First-principles data

## rhombohedral CdInPS (R3m), under uniaxial strain of +1.2% in the [0001] direction
HSE06 results
computed Eg: 1.49 eV

## monoclinic ordered Sr0.5Ca0.5N2 (C2), +2% axial strain along [010] at fixed cross-section
optB88-vdW results
electronic DOS in a window of about ±0.2 eV centered on the Fermi energy: 0.464 states/eV per atom

## tetragonal Zr2Ge (I4/mcm)
r2SCAN+SOC results
mean atomic volume: 20.0 Å³/atom

## rhombohedral cesium hexafluoroaurate (R-3)
r2SCAN results
low-frequency dielectric constant: 4.4

## rhombohedral Au5In (R32)
PBEsol results
electronic DOS in a window of about ±0.2 eV centered on the Fermi energy: 0.305 states/eV per atom
direction-averaged Drude plasma frequency: 7.503 eV
ħω_p,ab: 7.381 eV
free-carrier plasma energy in the c direction: 7.740 eV
product of resistivity and electron mean free path, averaged over directions: 10.31 10⁻¹⁶ Ω m²
ab-plane ρ × λ: 10.52 10⁻¹⁶ Ω m²

## AlBP2 (P3m1), at 3 GPa
LDA results
computed minimum direct band gap: 1.373 eV

## monoclinic ordered HgTeSe1.5S0.5 (Cm), biaxially strained by +1.5% in the (001) plane
HSE06+D3(BJ) results
wavenumber of the lowest-lying optical phonon at the Brillouin zone centre (negative if imaginary): -78.45 cm^-1

## tetragonal CuZn2GaTe4 (I-42m), biaxially strained by +0.8% in the (100) plane
HSE06 results
remark: without LO-TO splitting
ω_max(Γ): 201 cm^-1

## tetragonal Cu2CoBr4 (I-42m)
r2SCAN results
magnetic moment: 0.43 μB per atom

## Sn3SSe5 (R3)
r2SCAN+D3(BJ) results
computed Eg: 1.03 eV
experiment: Sn3SSe5 (alloy, P-3m1): optical gap = 1.41 eV (300 K, piezoreflectance)

## tetragonal RuGa3 (P4_2/mnm)
LDA results
computed minimum direct band gap: 0.678 eV

## orthorhombic ZrMoSi (Pnma)
r2SCAN results
mean atomic volume: 16.9 Å³/atom

## rhombohedral SrMgNBr (R-3m)
PBEsol results
formation energy from the elements: -1.18 eV atom⁻¹

## monoclinic Ba2Au (C2/m)
r2SCAN results
lattice constant a: 5.746 Å
b-axis length: 5.750 Å
unit cell dimension c: 8.156 Å
ρ_calc: 6.212 g/cm^3
average nearest-neighbour interatomic distance: 3.424 Å
mean nearest-neighbour (NN) distance of gold for a coordination number of 8: 3.428 Å

## monoclinic ordered Mg0.5Cd0.5S (Pm)
HSE06 results
computed Eg: 2.70 eV

## monoclinic Na2LaBiTeS3 (Pm), under uniaxial strain of +1% in the [001] direction
r2SCAN0 results
computed Eg: 3.25 eV